At the DFT-r2SCAN level, GaMg4Zn (P4/mmm) shows a cell volume per atom of 20 Å^3/atom. At the DFT-r2SCAN level, Au2I4KTl (I222) shows a cell volume per atom of 39 Å^3/atom. According to DFT-r2SCAN, Cd4FeOSe4 (I-4) has a cell volume per atom of 25 Å^3/atom. According to HSE06+D3, SSe5Zr3 (Cm) has a cell volume per atom of 26 Å^3/atom. At the SevenNet-0 (machine-learned potential) level, TaVPd10 (C2/m) shows a cell volume per atom of 15 Å^3/atom. According to DFT-r2SCAN, FePd3Ni2 (P2/m) has a cell volume per atom of 13 Å^3/atom. At the DFT-PBEsol level, Sr2HfBiO6 (P21/c) shows a cell volume per atom of 14 Å^3/atom. According to DFT-r2SCAN, CoPPd (P4/nmm) has a cell volume per atom of 12 Å^3/atom. At the DFT-r2SCAN level, K2AgVS4 (Fddd) shows a cell volume per atom of 26 Å^3/atom. Experiment gives it a volume of 26.18 Å³/atom (diffraction). According to MACE-MPA-0 (machine-learned potential), Rb4Na2BiAs (C2/m) has a cell volume per atom of 42 Å^3/atom. At the MACE-MPA-0 (machine-learned potential) level, Cd4LuNi16Y3 (P-43m) shows a cell volume per atom of 15 Å^3/atom. According to PET-OMAD-S (machine-learned potential), AsGeY2 (Cmcm) has a cell volume per atom of 23 Å^3/atom.